{"formula": "ordered Ga₀.₃₇₅Al₀.₆₂₅As", "sg": "P3m1", "case": "(11-20) in-plane biaxial strain of +1.2%", "xc": "LDA", "mean atomic volume [Å^3/atom]": 22.7}
{"formula": "Sn2GePb2", "sg": "Imm2", "xc": "r2SCAN+rVV10", "mean atomic volume [Å^3/atom]": 34.8}
{"formula": "Cd₃SeTe₂", "sg": "P3m1", "case": "ε_[0001] = -1%, uniaxial", "xc": "bond-order (force field)", "mean atomic volume [Å^3/atom]": 31.6}
{"formula": "NaCl-type TlI", "case": "(001) in-plane biaxial strain of -0.5%", "measured": "unstrained TlI (Pm-3m): volume = 36.99 Å³/atom (diffraction)", "xc": "WC", "mean atomic volume [Å^3/atom]": 39.8}
{"formula": "Cd₃Hg₄S₄Se₃", "sg": "R3m", "xc": "SevenNet-l3i5+D3(BJ) (machine-learned potential)", "mean atomic volume [Å^3/atom]": 27.2}
{"formula": "ZrNbO₄", "sg": "R-3m", "case": "ε_[11-20] = -1.5%, uniaxial", "xc": "PBE", "mean atomic volume [Å^3/atom]": 10.9}
{"formula": "ordered Ga₀.₅Al₀.₅P", "sg": "P-4m2", "xc": "GFN1-xTB (tight binding)", "mean atomic volume [Å^3/atom]": 22.0}
{"formula": "α-PbO", "sg": "P4/nmm", "measured": "volume = 19.83 Å³/atom (295 K, diffraction)", "xc": "LDA", "mean atomic volume [Å^3/atom]": 18.8}
{"formula": "RuPt", "sg": "P4/mmm", "xc": "PET-OMAD-S (machine-learned potential)", "mean atomic volume [Å^3/atom]": 14.1}
{"formula": "ordered Sn₀.₂₅Ge₀.₂₅Si₀.₅O₂", "sg": "Cmm2", "xc": "SevenNet-l3i5+D3(BJ) (machine-learned potential)", "mean atomic volume [Å^3/atom]": 9.3}
{"formula": "ordered Si₀.₅Ge₀.₅", "sg": "P-3m1", "xc": "MS2", "mean atomic volume [Å^3/atom]": 21.4}
{"formula": "SnWSeTe₃", "sg": "P3m1", "xc": "rev-vdW-DF2", "mean atomic volume [Å^3/atom]": 27.2}
{"formula": "face-centered cubic Pd", "measured": "volume = 14.75 Å³/atom (diffraction)", "xc": "revPBE", "mean atomic volume [Å^3/atom]": 15.6}
{"formula": "AuCo₉In₂", "sg": "Cmmm", "case": "under 6 GPa pressure", "xc": "PBE", "mean atomic volume [Å^3/atom]": 12.6}
{"formula": "ordered Cd₀.₆₂₅Zn₀.₃₇₅Te", "sg": "Cm", "xc": "PBE", "mean atomic volume [Å^3/atom]": 33.3}
{"formula": "PdZnPb₈", "sg": "C222", "case": "(010) in-plane biaxial strain of +0.8%", "xc": "PBEsol", "mean atomic volume [Å^3/atom]": 27.6}
{"formula": "Ga2PAs", "sg": "Cm", "case": "-2% biaxial strain in the (100) plane", "xc": "LDA", "mean atomic volume [Å^3/atom]": 20.6}
{"formula": "CdP₂", "sg": "I4₁22", "measured": "CdP2 (Pna21): volume = 23.07 Å³/atom (diffraction)", "xc": "r2SCAN", "mean atomic volume [Å^3/atom]": 22.4}
{"formula": "AlW₃", "sg": "Fm-3m", "xc": "EAM (force field)", "mean atomic volume [Å^3/atom]": 16.6}
{"formula": "ordered Hf₀.₅Zr₀.₅Se₂", "sg": "I-4m2", "xc": "PBEsol", "mean atomic volume [Å^3/atom]": 25.3}
{"formula": "Ge₃S₂Se", "sg": "P-3m1", "xc": "MACE-MPA-0 (machine-learned potential)", "mean atomic volume [Å^3/atom]": 21.1}
{"formula": "SnTiO₄", "sg": "I4₁md", "xc": "MACE-MPA-0 (machine-learned potential)", "mean atomic volume [Å^3/atom]": 11.6}
{"formula": "InNaS", "sg": "Pma2", "xc": "rVV10", "mean atomic volume [Å^3/atom]": 27.8}
{"formula": "ordered Sn₀.₅Ge₀.₅Se₀.₅Te₀.₅", "sg": "Pmn2₁", "case": "(010) in-plane biaxial strain of -1.5%", "xc": "rev-vdW-DF2", "mean atomic volume [Å^3/atom]": 27.2}
{"formula": "ordered In₀.₅Al₀.₅Sb", "sg": "P-4m2", "xc": "PBEsol", "mean atomic volume [Å^3/atom]": 31.7}
{"formula": "Sr₂NbSnO₆", "sg": "P4/mmm", "xc": "SevenNet-l3i5 (machine-learned potential)", "mean atomic volume [Å^3/atom]": 13.9}
{"formula": "Hf₂TiVO₈", "sg": "P2", "case": "ε_[010] = -1.2%, uniaxial", "xc": "MACE-MPA-0 (machine-learned potential)", "mean atomic volume [Å^3/atom]": 12.9}
{"formula": "mitrofanovite Pt₃Te₄", "measured": "volume = 23.21 Å³/atom (diffraction)", "xc": "r2SCAN+rVV10", "mean atomic volume [Å^3/atom]": 23.8}
{"formula": "Ag₃Ni₂In", "sg": "P-6m2", "case": "(0001) in-plane biaxial strain of +2%", "xc": "PBEsol", "mean atomic volume [Å^3/atom]": 15.7}
{"formula": "Rb", "sg": "Im-3m", "case": "ε_[001] = +3%, uniaxial", "measured": "unstrained Rb (Im-3m): volume = 88.37 Å³/atom (77 K, diffraction)", "xc": "RPBE", "mean atomic volume [Å^3/atom]": 100.3}
{"formula": "MgSi2", "sg": "R-3m", "xc": "CHGNet 0.3.0 (machine-learned potential)", "mean atomic volume [Å^3/atom]": 19.5}
{"formula": "2H-SiC", "measured": "volume = 10.34 Å³/atom (diffraction)", "xc": "PBE", "mean atomic volume [Å^3/atom]": 10.5}